Calculated properties

Task: estimate the HSE06 result for CsHO (space group Cmc21) (+3% biaxial strain in the (001) plane) (remark: without LO-TO splitting).
Answer: maximum zone-center phonon frequency (no LO-TO splitting) 3784 cm^-1

Q: What does r2SCAN give for rhombohedral Sn3Si4C3 (space group R3m, no. 160) (+3% biaxial strain in the (0001) plane, other dimensions held) (remark: doubtful: the k-mesh, or the interpolation on it, may be too coarse; without LO-TO splitting)?
A: The maximum zone-center phonon frequency (no LO-TO splitting) is 817 cm^-1.

Task: estimate the HSE06 result for TaSi (space group I41/amd) (on the lattice of TaAl).
Answer: calculated E_gap 0.00 eV

Q: What does r2SCAN give for ZrTi3Cu4 (space group P4mm) (on the lattice of ZrTi3Au4)?
A: The ρ(300 K) is 42.5 micro-ohm cm.

Task: estimate the PBEsol result for monoclinic PrGaSe2 (space group Pm, no. 6).
Answer: lattice parameter a 4.027 Å, b-axis length 4.178 Å, length of lattice vector c 5.743 Å, density ρ 6.751 g cm⁻³, mean nearest-neighbour distance 2.656 Å and cell angle beta (conventional cell) 110.2 deg

Q: What does LDA give for trigonal Te4As3PI4 (space group P3m1, no. 156) (+0.8% uniaxial strain along [1-100])?
A: The total energy per atom referenced to zero strain is 0.334 meV/atom and the uniaxial stress (tension positive) is 0.482 GPa.

Q: What does HSEsol give for AlB2-type ScZn2?
A: The volume is 17.0 Å³ per atom.

Q: What does PET-OMat-S (machine-learned potential) give for hexagonal ZrNi3Si2 (space group P6/mmm, no. 191)?
A: The Hill shear modulus is 80.29 GPa, the E_Hill is 210.0 GPa, the single-crystal elastic constant C11 is 268.3 GPa, the single-crystal elastic constant C12 is 123.3 GPa, the single-crystal elastic constant C13 is 134.3 GPa and the single-crystal elastic constant C33 is 329.9 GPa.

Q: What does optB86b-vdW give for tetragonal LaAu2In2 (space group I4/mmm, no. 139) (remark: doubtful: it includes the strain energy of another functional's geometry)?
A: The E_f is -0.59 eV per atom.

Task: estimate the HSE06 result for tetragonal HfPd6Zn (space group P4/mmm, no. 123) (remark: without LO-TO splitting).
Answer: maximum zone-center phonon frequency (no LO-TO splitting) 203 cm^-1

Q: What does N12 give for rhombohedral Sc2Cu3In2 (space group R-3m, no. 166)?
A: The volume is 18.0 Å³ per atom.

Measurements on MgO2 (Pa-3) find an optical gap of 4.41 eV (nanostructure, UV-Vis absorption).
Q: What does evGW0@PBEsol give for pyrite-type magnesium peroxide?
A: The calculated minimum direct band gap is 8.082 eV.

Task: estimate the PBEsol result for Cd5OTe4 (space group I-4m2).
Answer: single-crystal elastic constant C13 40.42 GPa, single-crystal elastic constant C33 52.55 GPa, single-crystal elastic constant C44 10.06 GPa, Poisson's ratio νH in the Hill approximation 0.390, longitudinal wave velocity of the polycrystalline aggregate 3.210 km/s and polycrystalline shear wave velocity 1.362 km/s

Task: estimate the MACE-MPA-0 (machine-learned potential) result for tetragonal RbAg2CuS2 (space group I4/mmm, no. 139) (on the lattice of RbNa2CuS2).
Answer: minimum optical phonon frequency ω_min at the Γ point (imaginary modes negative) -36.67 cm^-1

Task: estimate the PBEsol result for Y2Sc2Se3S (space group Pm) (-3% biaxial strain in the (001) plane, other dimensions held).
Answer: N(E) within ~0.2 eV of EF 0.249 states/eV per atom, total energy per atom referenced to zero strain 24.90 meV/atom and average in-plane stress (σxx + σyy)/2 (tensile > 0) -6.832 GPa

Q: What does LDA give for tetragonal AgCuZnPbSe4 (space group I-4, no. 82)?
A: The single-crystal elastic constant C33 is 78.66 GPa, the single-crystal elastic constant C44 is 27.33 GPa, the Poisson's ratio νH in the Hill approximation is 0.364, the longitudinal wave velocity of the polycrystalline aggregate is 3.701 km/s, the polycrystalline shear wave velocity is 1.713 km/s and the Debye temperature ΘD from the average sound velocity is 199.0 K.